Computed values

## hexagonal Li3P in P63/mmc, +2% biaxial strain in the (11-20) plane, other dimensions held
DFT (PBEsol) results
theoretical smallest direct gap: 2.029 eV

## wurtzite CuI in P63mc
r2SCAN0 results
theoretical smallest direct gap: 3.804 eV
measured: CuI (F-43m): band gap = 2.95 eV

## InAl2P2As in #119, (001) in-plane biaxial strain of -1.5%
HSE06@PBE results
theoretical smallest direct gap: 2.540 eV

## zinc-blende CdSe in F-43m, -2.4% uniaxial strain along [001], other dimensions held
HSE06@PBE results
theoretical smallest direct gap: 1.382 eV
measured: unstrained CdSe (zincblende, F-43m): band gap = 1.7 eV (300 K)

## rock-salt SrSe in Fm-3m, at 8 GPa
GW (G0W0@PBE) results
theoretical smallest direct gap: 3.654 eV
measured: SrSe (NaCl structure, Fm-3m) at ambient pressure: smallest direct gap = 4.47 eV (2 K, at X)

## β-cristobalite SiO2 in #122, 8 GPa
GW (G0W0@PBE) results
theoretical smallest direct gap: 9.886 eV
measured: SiO2 (P42/mnm) at ambient pressure: optical gap = 8.75 eV (single crystal, 290 K, optical absorption threshold)

## antifluorite Li2Se in Fm-3m
PW91 results
theoretical smallest direct gap: 3.368 eV

## 3C-SiC in F-43m, at 5 GPa
GFN1-xTB (tight binding) results
theoretical smallest direct gap: 3.858 eV
measured: SiC (cubic, F-43m) at ambient pressure: smallest direct gap = 6.0 eV (300 K)

## CuAu-ordered GaAlN2 in P-4m2, +2.4% biaxial strain in the (001) plane
PBE+D3(BJ) results
theoretical smallest direct gap: 2.797 eV

## Ga2AlP3 in #119
HSE06@PBE results
theoretical smallest direct gap: 2.497 eV

## ordered In0.5Sc0.5N in #115
B3LYP results
theoretical smallest direct gap: 3.379 eV

## delafossite CuScO2 in #166
DFT-LDA results
theoretical smallest direct gap: 2.210 eV
measured: optical gap = 3.88 eV (3-layer polytype, powder, UV-vis absorption spectra)